W2ReS4Se2 (Cm) | BEEF-vdW | DOS within ~0.2 eV of EF 0.535 states/eV per atom
TiCu2Al (Fm-3m) | HSE06 | DOS within ~0.2 eV of EF 0.310 states/eV per atom | avg. Fermi velocity vF 6.976 10⁵ m/s
Cu₂ZnGaTe₄ (I4̄), -1% [100] uniaxial strain | HSEsol | DOS within ~0.2 eV of EF 0.374 states/eV per atom
CoRuAl (I4mm) | LDA | DOS within ~0.2 eV of EF 1.012 states/eV per atom | avg. Fermi velocity vF 2.402 10⁵ m/s | spin polarisation in the vicinity of the Fermi level -7.89 % | maximum local spin moment 1.292 Bohr magnetons | E_MCA (positive: easy axis, negative: easy plane) 0.201 meV/atom | uniaxial magnetocrystalline anisotropy constant Ku (positive for easy axis) 2.608 MJ/m³
WTi2Mo2C5 (R3m), -2.4% biaxial strain in the (0001) plane | PBEsol | DOS within ~0.2 eV of EF 0.435 states/eV per atom | strain energy per atom 20.88 meV/atom | average in-plane normal stress (+ tensile, − compressive) -14.12 GPa
Rh₅Pt₃ (I4̄m2) | optPBE-vdW | DOS within ~0.2 eV of EF 1.669 states/eV per atom
TiPdAu (I4mm), -3% [110] uniaxial strain | SOGGA | DOS within ~0.2 eV of EF 0.500 states/eV per atom | avg. Fermi velocity vF 3.742 10⁵ m/s | strain energy per atom 12.84 meV/atom | uniaxial stress σ (positive in tension) -8.725 GPa
Ta₅W₂ (C2/m), under biaxial strain of -1.5% in the (001) plane, other dimensions fixed | SG4 | DOS within ~0.2 eV of EF 0.892 states/eV per atom
MnCoGe (I4mm) | PBEsol+SOC | DOS within ~0.2 eV of EF 0.752 states/eV per atom | maximum local spin moment 2.136 Bohr magnetons | max. abs. orbital moment on a single atom 0.026 Bohr magnetons; vs experiment: MnCoGe (hexagonal Ni2In-type, P63/mmc): ordered moment 2.4 μB (for Mn, NMR)
PtP (R-3m), -3% biaxial strain in the (0001) plane | r²SCAN | DOS within ~0.2 eV of EF 0.483 states/eV per atom | avg. Fermi velocity vF 6.436 10⁵ m/s | strain energy per atom 10.44 meV/atom | average in-plane normal stress (+ tensile, − compressive) 2.078 GPa
YTi₂S₄I (P4/mmm), ε_biax = -1% in the (001) plane | LAK | DOS within ~0.2 eV of EF 0.563 states/eV per atom
Co₂AuSn (P4/mmm) | WC | DOS within ~0.2 eV of EF 0.760 states/eV per atom | avg. Fermi velocity vF 2.099 10⁵ m/s | spin polarisation in the vicinity of the Fermi level -62.87 % | maximum local spin moment 0.652 Bohr magnetons